We ran PET-OMAD-S (machine-learned potential) on Rh5Nb [Cmmm] (remark: without LO-TO splitting) and found that its highest-frequency Γ mode without LO–TO splitting is 241 1/cm.
When silver ferrite (AgFeO2) [I-42d] is calculated with PBEsol (remark: without LO-TO splitting), the highest-frequency Γ mode without LO–TO splitting is 622 1/cm. Experiment gives AgFeO2 (3R delafossite, R-3m) a highest zone-centre phonon of 645 cm⁻¹ (single crystal, 300 K, Raman spectroscopy).
We ran PBEsol on Sr2CoO3 [Immm] (on the lattice of Ca2CoO3) (remark: without LO-TO splitting) and found that its highest-frequency Γ mode without LO–TO splitting is 765 1/cm.
We ran SevenNet-0 (machine-learned potential) on Y2TiInN [P4/mmm] (remark: without LO-TO splitting) and found that its highest-frequency Γ mode without LO–TO splitting is 308 1/cm.
We ran PBEsol on Fe2LaGe2 [I4/mmm] (-0.8% uniaxial strain along [100]) (remark: without LO-TO splitting) and found that its highest-frequency Γ mode without LO–TO splitting is 319 1/cm.
We ran PBEsol on TiVCr4 [F-43m] (on the lattice of TiTaCr4) (remark: without LO-TO splitting) and found that its highest-frequency Γ mode without LO–TO splitting is 415 1/cm.
When Nb4Li3 [P6/mmm] is calculated with HSE06 (remark: without LO-TO splitting), the highest-frequency Γ mode without LO–TO splitting is 583 1/cm.
When B19′ TiNi (+1% uniaxial strain along [100]) is calculated with r²SCAN (remark: without LO-TO splitting), the highest-frequency Γ mode without LO–TO splitting is 258 1/cm.